DFT results

Mg2VI6 (C2/m), sheet, 1 layer by rVV10 => formation energy -1.12 eV/atom
FeGa3 (P42/mnm) by MACE-MPA-0 (machine-learned potential) => formation energy -0.22 eV/atom; vs observed: formation enthalpy = -99.2 kJ/mol (powder, 298 K, direct synthesis calorimetry)
IrIn3 (Pnma) by SCAN+rVV10 (remark: doubtful: it includes the strain energy of another functional's geometry) => formation energy -0.26 eV/atom
AlSnO3 (P-31m) by MACE-MPA-0+D3(BJ) (machine-learned potential) => formation energy -2.30 eV/atom
AlGaNb2O8 (Cm) by SevenNet-0+D3(BJ) (machine-learned potential) => formation energy -2.55 eV/atom
Ni2CuIn2 (P3m1) by r²SCAN+rVV10 => formation energy -0.07 eV/atom
Fr3Ag3Sb2 (R-3m) by r²SCAN => formation energy -0.39 eV/atom
CsHBr2 (I4/mcm) by PBEsol => formation energy -1.20 eV/atom